Computed values

At the r²SCAN level, CoK$_{2}$O$_{2}$ (P2$_{1}$/c, no. 14) shows a largest atomic moment of 2.13 μB, a magnetisation of 0.00 T and a lead of parallel spins over the best other order of -104 meV per magnetic atom.
According to r2SCAN+rVV10, PtBa$_{4}$O$_{6}$ (R$\bar{3}$c, no. 167) has a formation energy of -2.44 eV per atom.
At the r²SCAN level, ZnPt$_{3}$Y$_{4}$ (Pmm2, no. 25) shows a formation energy of -1.12 eV per atom.
According to r²SCAN, a (10$\bar{1}$3)-oriented Ti$_{2}$CaN$_{3}$ surface (P$\bar{3}$m1, no. 164) has a work function of 2.42 eV.
According to G₀W₀@r2SCAN, SbTeSe$_{2}$ (P1, no. 1) has a calculated band gap by G0W0 of 0.65 eV.
At the r²SCAN level, neutral Va$_{Zn}$ in inverse spinel zinc orthostannate (P4$_{1}$22, no. 91) (Zn-rich) shows a formation energy of 6.12 eV.
At the r²SCAN level, SnNiCu$_{2}$O$_{4}$ (C2/m, no. 12) shows a density of 6.32 g/cm³, an energy above competing phases of 19 meV/atom and a cohesive energy of 4.55 eV/atom.
At the HSE level, CuYAsO (P4/nmm, no. 129) shows a net magnetic moment of 0.00 μB per atom.
At the r²SCAN level, Ga$_{2}$Mg$_{2}$SrN$_{4}$ (Cm, no. 8) shows a density of 4.77 g/cm³, an energy above competing phases of -28 meV/atom and a cohesive energy of 4.17 eV/atom. Measurements on Ga2Mg2SrN4 (tetragonal, I4/m) find a density of 4.77 g/cm³ (173 K, calculated from X-ray cell).
According to r²SCAN, NiLi$_{3}$Sb$_{4}$O$_{12}$ (P1, no. 1) has a formation energy of -1.67 eV per atom.
According to r²SCAN, a (11$\bar{1}$)-oriented RuMnBa$_{2}$O$_{6}$ surface (C2/m, no. 12) has a surface energy of 0.91 J/m².
According to r2SCAN+rVV10, Th$_{4}$Ge$_{3}$Se (I4/mmm, no. 139) has an elongation of the equilibrium shape of 1.03, a flatness of the equilibrium shape of 1, a mean surface energy of the equilibrium shape of 1.096 J/m², a formation energy of a 5 nm particle of -0.906 eV per atom and a sphericity of the equilibrium shape of 0.82.
At the r2SCAN+U level, rutile (titanium dioxide) shows a density of 4.23 g/cm³ and an energy above competing phases of 8 meV/atom. In experiments on it, the density is 4.24 g/cm³ (rutile, specific gravity).
At the r2SCAN+rVV10 level, ThAu2 (P6/mmm) shows a net magnetic moment of 0.00 μB per atom.
At the r²SCAN level, GaTiZr$_{2}$C$_{2}$ (P6$_{3}$/mmc, no. 194) shows a volume of 14.7 Å³ per atom.
According to r²SCAN, CuRuO4 (Pnc2) (remark: the crystal is unstable) has an energy to give off O2 of -1.21 eV per molecule.
According to r²SCAN, Ti$_{3}$GeO$_{8}$ (C222, no. 21) has a static dielectric constant of 27.6.
At the GGA-PBEsol level, the (211) surface of VIr3 (Pm-3m) shows a surface energy of 3.44 J/m².
According to r²SCAN, a (10$\bar{1}$)-oriented RhBe$_{7}$Cd$_{16}$O$_{24}$ surface (P1, no. 1) has a surface energy of 0.88 J/m².
According to r2SCAN+U, CrCuTeO$_{6}$ (P4$_{2}$nm, no. 102) has a formation energy of -1.39 eV per atom.
According to r²SCAN, AuPd$_{6}$Zr (P4/mmm, no. 123) has a mean surface energy of the equilibrium shape of 1.586 J/m², a flatness of the equilibrium shape of 1.17, an elongation of the equilibrium shape of 1, a sphericity of the equilibrium shape of 0.94 and a formation energy of a 5 nm particle of -0.291 eV per atom.
At the a hybrid's calculation of manganese's light (HSE06 ΔSCF on r2SCAN+U's structure, scaled to measurement) level, Ca2PbAlF9 (P-1) shows an energy of Mn²⁺'s emission of 2.431 eV.
At the r2SCANh level, Bi$_{3}$Au$_{2}$ (P6$_{3}$/mmc, no. 194) shows a net magnetic moment of 0.00 μB per atom.
According to r²SCAN, Cu$_{2}$TaTi (P4/nmm, no. 129) has a net magnetic moment of 0.00 μB per atom.